As measured, TbCd3 (Cmcm) has a volume of 23.16 Å³/atom (diffraction). With r2SCAN, we obtain for orthorhombic Tb-Cd compound TbCd3 in Cmcm a volume of 23.3 Å³/atom.

With r2SCAN+rVV10, we obtain for cubic Sn2Sr6NF in Fm-3m an elastic constant (C11) of 88.5 GPa, an elastic constant (C12) of 19.7 GPa and an elastic constant (C44) of 35.8 GPa.

Calculations on rhombohedral scandium tungsten nitride (ScWN3) in R3c with r2SCAN yield an electron density of states mass of 2.5 m_e, an effective density of conduction states at 300 K of 9.8e+19 per cm³, a distance to the next conduction band of 0.13 eV, a hole mass of 1.8 m_e, a hole density of states mass of 9.8 m_e and an effective density of valence states at 300 K of 7.7e+20 per cm³.

Calculations on tetragonal lanthanum palladium zinc germanide (La2Pd4Zn3Ge) in P-4m2 with r2SCAN yield a plasma frequency of 3.82 eV, a rms Fermi velocity of 4.70 ×10⁵ m/s, a resistivity times mean free path of 17.0 ×10⁻¹⁶ Ω m², a lowest plasma frequency of 2.76 eV, a highest plasma frequency of 4.25 eV and a resistivity times mean free path along best axis of 14.1 ×10⁻¹⁶ Ω m².

With r2SCAN+U, we obtain for double perovskite ReFeCa2O6 an other spins edge below the valence band top of 1.37 eV and an other spins edge above the conduction band bottom of 0.48 eV.

With r2SCAN+rVV10, we obtain for trigonal Sr-Ag-Au-Bi compound Sr2AgAuBi2 in P3m1 an absorption of a small sphere in water (400 to 700 nm) of 13 μm²/μm³ and an absorption of a small sphere in water (700 to 1350 nm) of 2.1 μm²/μm³.

Calculations on Cs4NaNp3O12 in Immm with r2SCAN yield a calculated least direct gap of 0.47 eV and a calculated band gap with spin-orbit coupling of 0.26 eV.

Calculations on Rb2MnP4O12 in P21/c with r2SCAN+U yield a volume of 14.9 Å³/atom.